When SnGe4SiN8 in R3m is calculated with PET-OMAD-S (machine-learned potential), the V/N is 10.2 Å³/atom.

We ran DFT (PBE) on wurtzite cadmium(II) selenide (uniaxial strain ε = -2% along [0001]) and found that its V/N is 29.7 Å³/atom. In the lab, unstrained CdSe (P63mc) shows a volume of 28.05 Å³/atom (diffraction).

When InGaPAs in P3m1 (-2.4% biaxial strain in the (0001) plane) is calculated with DFT-LDA, the V/N is 22.7 Å³/atom.

When Ge₂CO₆ in C2 (-0.8% isotropic strain within the (001) plane) is calculated with DFT (PBEsol), the V/N is 11.0 Å³/atom.

When CuSn in P6/mmm (-1.2% biaxial strain in the (0001) plane) is calculated with SevenNet-0 (machine-learned potential), the V/N is 19.4 Å³/atom. As measured, unstrained CuSn (P63/mmc) has a volume of 19.33 Å³/atom (diffraction).

When Ga₄In₃P₂As₅ in R3m is calculated with DFT (r2SCAN), the V/N is 24.4 Å³/atom.

We ran DFT (PBE) on PdPtCo₂ in Cmmm (AFM, alternating (010) planes) and found that its V/N is 13.4 Å³/atom.

We ran Stillinger-Weber (force field) on ordered HgS₀.₂₅Se₀.₇₅ in Pm and found that its V/N is 27.3 Å³/atom.

We ran DFT (PBEsol) on AlSb in Cmcm and found that its V/N is 22.5 Å³/atom. When AlSb (F-43m) is measured, the volume is 28.86 Å³/atom (diffraction).

We ran RPBE on MoGeSi in I4mm (+2.4% isotropic strain within the (001) plane) and found that its V/N is 15.4 Å³/atom.

When AlNdSi in I4₁md is calculated with DFT (PBE), the V/N is 22.0 Å³/atom.

When YPS in P2₁/m is calculated with DFT (PBEsol), the V/N is 12.7 Å³/atom. In experiments on it, the volume is 12.79 Å³/atom (diffraction).